Within r2SCAN+U, ZnVSF₅ (space group P-1) (remark: without LO-TO splitting) is found to have a highest zone-center phonon of 631 cm⁻¹.
Within r2SCAN+U, ZnNiPtO₄ (space group Imma) (remark: without LO-TO splitting) is found to have a highest zone-center phonon of 637 cm⁻¹.
Within DFT (r2SCAN), Sr2CuRhO5 (space group Cmc21) (remark: without LO-TO splitting) is found to have a highest zone-center phonon of 706 cm⁻¹.
Within r2SCAN+rVV10, Ca₂CuO₂Br₂ (space group I4/mmm) (remark: without LO-TO splitting) is found to have a highest zone-center phonon of 626 cm⁻¹.
Cd₂Br₃F (space group C2/m) was studied in r2SCAN+rVV10 (remark: without LO-TO splitting), where its highest zone-center phonon equals 327 cm⁻¹.
Rb₃SiF₇ (space group P4/mbm) was studied in DFT (r2SCAN) (remark: without LO-TO splitting), where its highest zone-center phonon equals 762 cm⁻¹.
YScV₂O₈ (space group I-4m2) was studied in DFT (r2SCAN) (remark: without LO-TO splitting), where its highest zone-center phonon equals 941 cm⁻¹.
Within DFT (r2SCAN), Ba4Ir3O10 (space group Cmce) (remark: without LO-TO splitting) is found to have a highest zone-center phonon of 721 cm⁻¹.
Within r2SCAN+rVV10, SnGeS₃ (space group P2₁/c) (remark: without LO-TO splitting) is found to have a highest zone-center phonon of 423 cm⁻¹. Measurements on it find a highest zone-centre phonon of 432 cm⁻¹ (single crystal, 4.2 K, unpolarised Raman scattering).
Within PBEsol+U, GeTa3(PO4)6 (space group R3) (remark: without LO-TO splitting) is found to have a highest zone-center phonon of 1227 cm⁻¹.
Ba₂LaAlS₅ (space group Cmc2₁) was studied in r2SCAN+rVV10 (remark: without LO-TO splitting), where its highest zone-center phonon equals 499 cm⁻¹.
Mg₂Nb₂O₇ (space group P-1) was studied in DFT (r2SCAN) (remark: without LO-TO splitting), where its highest zone-center phonon equals 924 cm⁻¹.